Simulation summary

Within PBEsol+SOC, SnRu2MnSc2 (space group P-3m1, no. 164) is found to have an electronic density of states near the Fermi level (within about 0.2 eV) of 0.482 states/eV per atom, a maximum spin magnetic moment on a single atom of 3.081 μB and a largest magnitude of the atomic orbital moment μL of 0.018 μB.

Within PBEsol, Pt3P2 (space group P-4m2, no. 115) is found to have an electronic density of states near the Fermi level (within about 0.2 eV) of 0.654 states/eV per atom, a direction-averaged ωp of 3.952 eV, an unscreened plasma energy in the basal plane of 4.009 eV, a c-axis unscreened plasma energy of 3.835 eV, an orientationally averaged ρλ figure of merit of 14.27 10⁻¹⁶ Ω m² and a basal-plane ρλ of 15.32 10⁻¹⁶ Ω m².

In the lab, Mn3Ge (Pm-3m) shows an ordered moment of 0.87 μB (powder, for Mn, saturation magnetisation per Mn). L12 Mn3Ge (space group Pm-3m) was studied in WC, where its electronic density of states near the Fermi level (within about 0.2 eV) equals 1.187 states/eV per atom, its average electron speed at the Fermi level equals 1.362 10⁵ m/s, its electron spin polarization in an energy window around EF equals -52.77 % and its maximum spin magnetic moment on a single atom equals 2.331 μB.

LiB (space group P63/mmc) (on the lattice of IrB) was studied in HSE06, where its electronic density of states near the Fermi level (within about 0.2 eV) equals 0.367 states/eV per atom and its average electron speed at the Fermi level equals 6.459 10⁵ m/s.

Within r2SCAN-L, B2 AlIr (space group Pm-3m, no. 221) is found to have an electronic density of states near the Fermi level (within about 0.2 eV) of 0.275 states/eV per atom and an average electron speed at the Fermi level of 3.663 10⁵ m/s.

Fe2LaSi2 (space group I4/mmm, no. 139) was studied in LAK, where its electronic density of states near the Fermi level (within about 0.2 eV) equals 0.604 states/eV per atom.

Sn5GeSi3C (space group Cm, no. 8) (-1.5% equibiaxial strain in (001)) was studied in HSE06, where its electronic density of states near the Fermi level (within about 0.2 eV) equals 0.034 states/eV per atom, its total energy per atom referenced to zero strain equals 4.548 meV atom⁻¹ and its mean biaxial stress (tension positive) equals -1.988 GPa.

Within PBEsol, PtCu (space group R-3m, no. 166) is found to have an electronic density of states near the Fermi level (within about 0.2 eV) of 0.550 states/eV per atom and an average electron speed at the Fermi level of 6.091 10⁵ m/s.

HgZr3 (space group Pm-3n, no. 223) was studied in LDA, where its electronic density of states near the Fermi level (within about 0.2 eV) equals 0.771 states/eV per atom.

GaZn (space group R-3m, no. 166) was studied in PBEsol+SOC, where its electronic density of states near the Fermi level (within about 0.2 eV) equals 0.273 states/eV per atom and its average electron speed at the Fermi level equals 14.91 10⁵ m/s.

LaZn4 (space group I4/mmm) (on the lattice of LaAu4) was studied in r²SCAN, where its electronic density of states near the Fermi level (within about 0.2 eV) equals 0.324 states/eV per atom, its direction-averaged ωp equals 4.671 eV, its unscreened plasma energy in the basal plane equals 4.580 eV, its c-axis unscreened plasma energy equals 4.849 eV, its orientationally averaged ρλ figure of merit equals 18.14 10⁻¹⁶ Ω m² and its basal-plane ρλ equals 19.11 10⁻¹⁶ Ω m².

Mo2HfSi6 (space group C222, no. 21) was studied in HSEsol (remark: doubtful: the average over energy may be far from the value at the Fermi level itself, and can even change the other way), where its electronic density of states near the Fermi level (within about 0.2 eV) equals 0.138 states/eV per atom.

Within HSE06, SnSi6C (space group P3m1, no. 156) (under 15 GPa pressure) is found to have an electronic density of states near the Fermi level (within about 0.2 eV) of 0.129 states/eV per atom.

Within r²SCAN, Ti2GeSi2 (space group Immm) (on the lattice of Ti2PtSi2) is found to have an electronic density of states near the Fermi level (within about 0.2 eV) of 0.657 states/eV per atom, a direction-averaged ωp of 4.864 eV and an orientationally averaged ρλ figure of merit of 10.13 10⁻¹⁶ Ω m².

Within HSE06, HfTaSi2C4 (space group P3m1) is found to have an electronic density of states near the Fermi level (within about 0.2 eV) of 0.334 states/eV per atom, a modulus of rigidity (Hill average) of 65.92 GPa, an E_VRH of 177.9 GPa, a C11 of 331.7 GPa, a C12 of 123.1 GPa and a C13 of 120.3 GPa.

VTa2CN2 (space group Cm, no. 8) (keeping the Ta2NbCN2 lattice) was studied in r²SCAN, where its electronic density of states near the Fermi level (within about 0.2 eV) equals 0.596 states/eV per atom and its orientationally averaged ρλ figure of merit equals 13.26 10⁻¹⁶ Ω m².

Pt2AuZn3 (space group P4/mmm) was studied in HSE06, where its electronic density of states near the Fermi level (within about 0.2 eV) equals 0.197 states/eV per atom.

Within PBEsol, Zn3Pt3Mg2 (space group Amm2, no. 38) is found to have an electronic density of states near the Fermi level (within about 0.2 eV) of 0.238 states/eV per atom, a modulus of rigidity (Hill average) of 61.12 GPa, an E_VRH of 160.5 GPa, a ν (Hill average) of 0.313, a longitudinal sound velocity vl (polycrystalline) of 4.441 km/s and a transverse sound velocity vt of the polycrystalline aggregate of 2.319 km/s.

HgS (space group Fm-3m) (on the lattice of PbS) was studied in TASK, where its electronic density of states near the Fermi level (within about 0.2 eV) equals 0.571 states/eV per atom and its average electron speed at the Fermi level equals 3.853 10⁵ m/s.

SnSi8C (space group R3m, no. 160) was studied in rev-vdW-DF2, where its electronic density of states near the Fermi level (within about 0.2 eV) equals 0.097 states/eV per atom.

Sc4Se3S (space group Pm-3m, no. 221) was studied in revTPSS (remark: doubtful: the k-mesh, or the interpolation on it, may be too coarse), where its electronic density of states near the Fermi level (within about 0.2 eV) equals 0.551 states/eV per atom.

SnGe5 (space group P3m1, no. 156) (under 4.5 GPa pressure) was studied in PBEsol, where its electronic density of states near the Fermi level (within about 0.2 eV) equals 0.045 states/eV per atom.

LaPdInGa2 (space group I-4m2) (on the lattice of LaPdHgGa2) was studied in r²SCAN, where its electronic density of states near the Fermi level (within about 0.2 eV) equals 0.384 states/eV per atom.

Sn3Sb2 (space group P-3m1, no. 164) was studied in rev-vdW-DF2, where its electronic density of states near the Fermi level (within about 0.2 eV) equals 0.491 states/eV per atom.

YCu4Ag (space group F-43m) (on the lattice of YPd4Ag) was studied in HISS, where its electronic density of states near the Fermi level (within about 0.2 eV) equals 0.512 states/eV per atom.

V3NbCo4 (space group I4/mmm, no. 139) was studied in HSE06, where its electronic density of states near the Fermi level (within about 0.2 eV) equals 0.841 states/eV per atom.

AgNiIn3 (space group P3m1) was studied in r²SCAN, where its electronic density of states near the Fermi level (within about 0.2 eV) equals 0.233 states/eV per atom, its direction-averaged ωp equals 5.323 eV, its unscreened plasma energy in the basal plane equals 5.672 eV, its c-axis unscreened plasma energy equals 4.547 eV, its orientationally averaged ρλ figure of merit equals 17.21 10⁻¹⁶ Ω m² and its basal-plane ρλ equals 15.55 10⁻¹⁶ Ω m².

Within LDA, Co3GaAl2 (space group P4/mmm) is found to have an electronic density of states near the Fermi level (within about 0.2 eV) of 0.543 states/eV per atom.

zinc silicon diarsenide (ZnSiAs2) (space group R3m, no. 160) (-1% equibiaxial strain in (11-20)) was studied in SCAN, where its electronic density of states near the Fermi level (within about 0.2 eV) equals 0.107 states/eV per atom.

TaWSi2 (space group P-6m2, no. 187) was studied in LDA, where its electronic density of states near the Fermi level (within about 0.2 eV) equals 0.466 states/eV per atom and its average electron speed at the Fermi level equals 4.797 10⁵ m/s.

Sn4InCo (space group P4/mmm, no. 123) (keeping the CoAuSn4 lattice) was studied in PBEsol (remark: doubtful), where its electronic density of states near the Fermi level (within about 0.2 eV) equals 0.517 states/eV per atom.

Within PBEsol, AuO (space group P42/mmc, no. 131) is found to have an electronic density of states near the Fermi level (within about 0.2 eV) of 0.377 states/eV per atom, an average electron speed at the Fermi level of 4.196 10⁵ m/s, a direction-averaged ωp of 3.558 eV, an unscreened plasma energy in the basal plane of 3.507 eV, a c-axis unscreened plasma energy of 3.659 eV and an orientationally averaged ρλ figure of merit of 17.70 10⁻¹⁶ Ω m².